First-principles data

| compound | space group | system | theory | remark | result | experiment |
|---|---|---|---|---|---|---|
| vacancy-ordered double perovskite rubidium hexachlorostannate(IV) | - | +3% uniaxial strain along [110], other dimensions held | AM05 | - | mean electron mass 0.60 m_e | - |
| trigonal WMoS2Se2 | P3m1, No. 156 | +2% uniaxial strain along [11-20] | PBE+D3(BJ) | - | lattice constant a 3.220 Å; lattice constant c 24.78 Å; density 7.402 g/cm³; mean distance to the nearest neighbour 2.454 Å; shortest distance from Mo to its first shell of neighbours 2.400 Å; longest distance from Mo to its first shell of neighbours 2.533 Å | - |
| orthorhombic barium metatitanate | - | +2.4% biaxial strain in the (001) plane | rigid-ion Morse (force field) | doubtful | volume 13.3 Å³/atom | unstrained BaTiO3 (Amm2): volume 12.85 Å³/atom (diffraction) |
| tetragonal HfTi3N4 | P4/mmm, No. 123 | -1.5% biaxial strain in the (100) plane | GFN1-xTB (tight binding) | - | energy relative to the unstrained cell 4.976 meV/atom; mean in-plane stress, positive in tension -6.396 GPa | - |
| CsCl-type IrAl | - | -1% uniaxial strain along [111] | DFT (PBE) | doubtful | density of states within about 0.2 eV of the Fermi level 0.243 states/eV per atom | - |
| marcasite-type ruthenium diarsenide | - | +1.5% uniaxial strain along [010] | DFT (PBEsol) | - | lattice constant a 5.404 Å; lattice constant b 6.263 Å; lattice constant c 2.966 Å; density 8.302 g/cm³; mean distance to the nearest neighbour 2.457 Å; shortest distance from Ru to its first shell of neighbours 2.457 Å | RuAs2 (Pnnm): a = 5.428, b = 6.183, c = 2.969 Å (diffraction, on the paper's own axes); unstrained RuAs2 (loellingite, Pnnm): density 8.364 g/cm³ (298 K) |
| La2PbHfO6 | R-3 | - | r2SCAN meta-GGA | - | hole mass (harmonic mean over directions) 0.969 m_e | - |
| tetragonal La2CoO4 | I4/mmm, No. 139 | -1% biaxial strain in the (001) plane | DFT (PBEsol) | - | density of states within about 0.2 eV of the Fermi level 0.363 states/eV per atom; spin polarisation near the Fermi level -69.18 %; largest spin moment on one atom 1.336 μB; energy relative to the unstrained cell 2.165 meV/atom; mean in-plane stress, positive in tension -2.858 GPa | unstrained La2CoO4 (phase not stated): ordered moment 2.9 μB (single crystal, for Co, same in both magnetic phases, not corrected for zero-point reduction, neutron diffraction) |
| hexagonal Al2SeS | P-6m2, No. 187 | - | PET-OMat-S+D3(BJ) (machine-learned potential) | without LO-TO splitting | top optical phonon 471 cm-1 | - |
| MnNi6Al | P4/mmm | - | DFT (PBE) | - | density of states within about 0.2 eV of the Fermi level 0.895 states/eV per atom; spin polarisation near the Fermi level -31.97 %; largest spin moment on one atom 3.186 μB | - |
| θ-Al2O3 | C2/m | -3% biaxial strain in the (001) plane | HSE06@PBE | - | calculated band gap 6.79 eV | unstrained Al2O3 (θ, C2/m): band gap 7.4 eV |
| TiSiO4 | Cmmm | - | DFT (PBEsol) | - | energy of formation -2.92 eV/atom | - |
| trigonal Hf2ZrS6 | P-3m1, No. 164 | +0.75% uniaxial strain along [1-100] | PBE+D3(BJ) | - | lowest optical phonon at the zone centre (negative if imaginary) 21.75 cm⁻¹; mean electronic relative permittivity 9.300; long-wavelength refractive index (mean over directions) 3.050 | - |
| Na4BaS2Br2 | P4/mmm | - | PET-MAD-S 1.6 (machine-learned potential) | - | volume 31.5 Å³/atom | - |
| tetragonal strontium magnesium molybdenum oxide (Sr2MgMoO6) | I4/m, No. 87 | +2.4% uniaxial strain along [100], other dimensions held | DFT (PBEsol) | without LO-TO splitting | top optical phonon 790 cm-1 | - |
| tetragonal Hf3ZrO8 | P-42m, No. 111 | +2% biaxial strain in the (001) plane | DFT (PBEsol) | doubtful | lowest optical phonon at the zone centre (negative if imaginary) 15.11 cm⁻¹ | - |
| tetragonal In8PAs7 | I-42m, No. 121 | - | DFT (PBEsol) | - | volume 27.9 Å³/atom | - |
| TiSnSe4 | - | sheet | HSE06 hybrid DFT | - | calculated band gap 0.00 eV | - |
| monoclinic HfSSe | C2/m, No. 12 | +2.25% shear strain between [010] and [001] | PET-OMAD-S+D3(BJ) (machine-learned potential) | without LO-TO splitting | top optical phonon 308 cm-1 | - |
| BaSrHfZrO6 | Pmmm | - | r2SCAN meta-GGA | doubtful | hole mass (harmonic mean over directions) 1.283 m_e | - |
| orthorhombic Ga2AlSbAs2 | Imm2, No. 44 | - | DFT (PBE) | - | volume 25.9 Å³/atom | - |
| L12 NbCo3 | Pm-3m | at 7.5 GPa | r2SCAN meta-GGA | - | volume 11.5 Å³/atom | - |
| tetragonal Pb3SnTe4 | P4/mmm, No. 123 | - | r2SCAN meta-GGA | - | lattice constant a 4.594 Å; lattice constant c 12.99 Å; density 7.576 g/cm³; mean distance to the nearest neighbour 3.226 Å | - |
| monoclinic Ir2PtNiSi4 | Pm, No. 6 | +1.2% uniaxial strain along [100] | LAK | - | density of states within about 0.2 eV of the Fermi level 0.246 states/eV per atom; energy relative to the unstrained cell 1.897 meV/atom; uniaxial stress, positive in tension 3.491 GPa | - |
| cubic Mn3Ga | Fm-3m, No. 225 | - | PET-OMat-S (machine-learned potential) | not the ground state | bulk modulus 149 GPa | - |
| tungsten(IV) sulfide (WS2) | - | 2D slab, +1.5% biaxial strain in its plane | Stillinger-Weber (force field) | - | energy relative to the unstrained cell 5.885 meV/atom; mean in-plane stress, positive in tension 2.170 N/m | - |
| tetragonal Hg2SeTe | P-4m2, No. 115 | - | DFT (PBEsol) | - | volume 32.5 Å³/atom | - |
| hexagonal Sc2GaAlO6 | P-6m2, No. 187 | -1.2% biaxial strain in the (11-20) plane | SevenNet-0 (machine-learned potential) | - | volume 10.8 Å³/atom | - |
| 4H-Ge | P63/mmc | -1.2% biaxial strain in the (0001) plane | DFT (PBE) | - | energy relative to the unstrained cell 3.344 meV/atom; mean in-plane stress, positive in tension -1.824 GPa | - |
| orthorhombic YScSb4 | Amm2, No. 38 | - | DFT (PBE) | - | lattice constant a 4.393 Å; lattice constant b 4.314 Å; lattice constant c 16.52 Å; density 6.587 g/cm³; mean distance to the nearest neighbour 3.117 Å; shortest distance from Sc to its first shell of neighbours 3.131 Å | - |
| Sn2HfGeN4 | Cm | - | r2SCAN meta-GGA | - | volume 15.4 Å³/atom | - |
| ZnCdRh4O8 | F-43m | - | DFT (PBE) | - | volume 12.0 Å³/atom | - |